Computed values

Q: What does DFT (r2SCAN) give for tetragonal Cr1 H1 O2 Sr1 (P4/mmm)?
A: The bulk modulus K is 144 GPa.

Task: estimate the DFT (r2SCAN) result for ScU4N5 (I4/mmm).
Answer: formation energy per atom -1.61 eV per atom

Task: estimate the r²SCAN+rVV10 result for orthorhombic Sr2Si(001).
Answer: γ_surf 0.68 J/m²

Q: What does DFT (r2SCAN) give for monoclinic Ba2 Cr1 O5 (C2/m)?
A: The formation energy per atom is -2.63 eV per atom.

Q: What does hybrid DFT (HSE06) give for CuGeAsS (I212121)?
A: The calculated minimum vertical gap between the valence and conduction bands is 0.85 eV and the calculated band gap in the presence of spin-orbit coupling is 0.83 eV.

Task: estimate the DFT (r2SCAN) result for tetragonal Ni2 Sc1 Si2 (I4/mmm).
Answer: net magnetization 0.00 μB per atom

Task: estimate the r²SCANh result for orthorhombic ordered Ba0.875Sr0.125CaLaBiO6 (F222).
Answer: calculated band-gap energy 3.77 eV

Q: What does the study of a defect (r²SCAN, against HSE06's band edges) give for C at an interstitial site in triclinic Cu1 Ge12 P3 Si16 (P1)?
A: The mid-gap defect formation energy in the most favourable chemical-potential limit is 3.15 eV and the interstitial formation energy at mid-gap (elemental reference) is 2.55 eV.

Task: estimate the r²SCAN+rVV10 result for tetragonal As8 In7 S32 Ti1 (I-4) (remark: the magnetic order is undecided).
Answer: net magnetization 0.02 μB per atom

Task: estimate the DFT (r2SCAN) result for cubic Cd6 Mn1 O8 (Fm-3m).
Answer: crystallographic density Dx 7.17 g/cc, energy above the lowest-energy combination of other phases 21 meV per atom and cohesive energy per atom 3.57 eV per atom

Task: estimate the r²SCAN+rVV10 result for monoclinic Cu2 Hg3 S4 (C2/c).
Answer: net magnetization 0.00 μB per atom

Q: What does DFT (r2SCAN) give for orthorhombic F9 O6 Sb7 (Aem2)?
A: The formation energy per atom is -1.96 eV per atom.

Task: estimate the DFT (r2SCAN) result for a neutral vacant O site in orthorhombic Er1 Na1 O6 Ti2 (Pmc2_1) (remark: 4f moments left out).
Answer: M_tot(with vacancy) − M_tot(pristine) 1.98 μB

Q: What does DFT (r2SCAN) give for a neutral C vacancy in Hf4Al3C6 (P63/mmc)?
A: The M_tot(with vacancy) − M_tot(pristine) is 0.00 μB.

Task: estimate the r²SCAN+rVV10, averaged at 300 K result for spinel CdIn2O4 (Fd-3m).
Answer: avg. mh* 5.27 m_0

Q: What does DFT (r2SCAN) give for Zr5N (C2/c) (no spin)?
A: The formation energy per atom is -0.68 eV per atom.

Task: estimate the r²SCAN+D4 result for monoclinic Cl3 Hg2 Te1 (P2_1/c).
Answer: formation energy per atom -0.70 eV per atom

Task: estimate the r²SCAN+rVV10 result for α-Nb2C(301) (Pnma).
Answer: γ_surf 3.16 J/m²

Task: estimate the DFT (r2SCAN) result for K2Nb3Se6 (R32).
Answer: V/N 24.6 A^3/atom

Task: estimate the G0W0 with the Wannier-Mott model (from r²SCAN) result for tetragonal Ag1 In1 Te2 (I-42d) (remark: with the binding by the Wannier-Mott model).
Answer: calculated Eg^opt (G0W0+BSE) 0.95 eV and lowest direct exciton energy (G0W0+BSE) 0.95 eV
As measured, it has a band gap of 1.03 eV.

Task: estimate the r²SCAN, from the Fermi surface result for B2 NiSi (Pm-3m).
Answer: mean free-carrier plasma frequency ωpl 5.91 eV
Experiment gives NiSi (Pnma) a plasma energy of 3.8 eV (Drude fit to optical constants).

Q: What does DFT (r2SCAN) give for trigonal B8 O24 P1 Sb7 Sr24 (P-3m1)?
A: The bulk modulus K is 58 GPa.

Q: What does DFT (r2SCAN) give for orthorhombic Cu1 Rh1 Zr1 (Cmcm)?
A: The net magnetization is 0.00 μB per atom.

Q: What does DFT (r2SCAN) give for hexagonal Mg1 N3 Y4(0001) (P6_3/mmc)?
A: The γ_surf is 0.90 J/m².